At the r2SCAN+D3(BJ) level, a neutral antimony self-interstitial in ordered Sb2Se0.5Te2.5 (P-1) (30 atoms per supercell) shows a largest displacement magnitude among host-lattice atoms of 2.606 angstrom.
According to PBEsol, a (010)-oriented Ti2CSi surface (Pmc21) (thickness t = 9.4 Å) has a mean nearest-neighbor separation of 2.174 angstrom, a distance between the top and bottom atomic planes of the slab of 8.468 angstrom and a shortest interatomic distance of 2.057 angstrom.
According to PBEsol, B20 RhGe (remark: doubtful) has a density of states N(E) averaged over approximately E_F ± 0.2 eV of 0.212 states/eV per atom.
According to PBEsol, a (001)-oriented pyrite CoS2 surface (thickness t = 10.8 Å) has a theoretical band gap of 0.00 eV. Measurements on bulk CoS2 (Pa-3) find a band gap of 0 eV (a metal, no gap).
At the HSE06 level, silicon-site silver (site 1 of 2) in ordered Ge0.25Si0.75O2 (Cmmm) (1 out of 6) (remark: doubtful) shows a total spin magnetic moment of the cell of 0.000 μB and a maximum atom-resolved spin moment of 0.000 μB.
According to PBE, neutral tellurium on the platinum site in PtSeTe (P3m1) (supercell size: 27 atoms, reference: pure elements) has an E_f of 1.66 eV.
According to r2SCAN+rVV10, a (110)-oriented B2 RuTi surface (Pm-3m) (thickness t = 13.1 Å) (remark: doubtful: it includes the strain energy of another functional's geometry) has a specific surface energy of 3.12 J/m^2.
At the PBE+D3(BJ) level, a 2D sheet of beta-TeO2 (Pbca) (1-layer) shows an ionization potential (IP) of 5.97 eV.
At the PBE+D3(BJ) level, TaNbWSe2S4 (Cm) shows a heat of formation of -0.99 eV/atom.
At the PET-OMAD-S+D3(BJ) (machine-learned potential) level, a 2D sheet of Sb2SeTe2 (R3m) (thickness of 2 layers) shows a cleaving energy of 0.83 J/m^2.
According to PBEsol, a neutral silver monovacancy in cuprite-type Ag2O (O-rich limit, 48-atom supercell) has an E_f of 0.61 eV.
According to LDA, the (100) surface of Na3VO4 (I-42m) (12.5 Å film) has an ionization potential (IP) of 5.50 eV.